Calculated properties

NiOsAl2 (P4/mmm) was studied in PBEsol, where its B_0 equals 214 GPa.

CdSnF6 (R-3) was studied in PET-OMAD-S (machine-learned potential), where its B_0 equals 15 GPa.

ZnTe (-1.2% biaxial strain in the (001) plane) was studied in PBEsol, where its B_0 equals 55 GPa. Experimentally, unstrained ZnTe (cubic ZnS type, F-43m) has a bulk modulus of 51 GPa (mean cation polyhedral modulus, equals crystal's by symmetry).

Within LDA, cubic BaF2 is found to have a B_0 of 73 GPa. Measurements on it find a bulk modulus of 58.1 GPa (298 K, ultrasonic pulse superposition).

Within PET-MAD-S 1.6 (machine-learned potential), Ti2VC3 (I4/mmm) is found to have a B_0 of 239 GPa.

Within PET-OMAD-S (machine-learned potential), 3C-SiC (F-43m) (at 4 GPa) is found to have a B_0 of 228 GPa. Experimentally, SiC (zinc-blende (B3, 3C), F-43m) at ambient pressure has a bulk modulus of 221 GPa (powder, 300 K, in situ synchrotron XRD).

β-NiAl (at 7.5 GPa) was studied in PBE, where its B_0 equals 191 GPa. Measurements on NiAl (Pm-3m) at ambient pressure find a bulk modulus of 158 GPa.

Within LDA, PdHg2 (P4/mmm) is found to have a B_0 of 102 GPa.